Simulation summary

r²SCAN-L gives TaMoW₆ in Cmmm, no. 65 (remark: doubtful: it includes the strain energy of another functional's geometry) a formation energy per atom of -0.05 eV/atom.

Measurements on BeSe (F-43m) find a highest zone-centre phonon of 501 cm⁻¹ (film, Raman scattering). LDA predicts that B3 BeSe (+0.5% biaxial strain in the (001) plane) (remark: without LO-TO splitting) has a highest-frequency Γ mode without LO–TO splitting of 518 cm-1.

vdW-DF3-opt2 predicts that CsLiWO₄ in I4̄, no. 82 has a cell volume per atom of 20.2 Å³/atom.

PBEsol gives ordered CdS₀.₆Se₀.₂Te₀.₂ in R3m, no. 160 (remark: without LO-TO splitting) a highest-frequency Γ mode without LO–TO splitting of 286 cm-1.

WC predicts that SrAgSi in P6₃/mmc, no. 194 has a calculated VBM–CBM gap of 0.00 eV.

HSE12+SOC gives VIr₃ in Pm3̄m, no. 221 (at 6 GPa) a density of states N(E) averaged over approximately EF ± 0.2 eV of 0.300 states/eV per atom and a mean magnitude of the group velocity on the Fermi surface of 6.776 10⁵ m/s.

HSE06 predicts that Co₂Si in Fm3̄m, no. 225 (-1% biaxial strain in the (001) plane) has a net spin moment of 0.79 Bohr magnetons per atom.

HSE06 gives Ga₃AsBi₂ in P3m1, no. 156 a density of states N(E) averaged over approximately EF ± 0.2 eV of 0.045 states/eV per atom.